Benchmark for RbCdCl3 (Pnma)

Formation energy. Calculations give -1.743 eV/atom with HSE06+D3, -1.512 eV/atom with PBE, -1.83 eV/atom with r2SCAN+rVV10 and -1.768 eV/atom with r2SCAN. In the lab it is -856.3 kJ/mol, or -1.775 eV per atom (formation enthalpy, by solution calorimetry).

Volume. Calculations give 29.14 Å³/atom with PBE, 27.54 Å³/atom with r2SCAN, 26.3 Å³/atom with HSE06+D3 and 26.57 Å³/atom with r2SCAN+rVV10. Measurements give 26.90 Å³/atom (diffraction).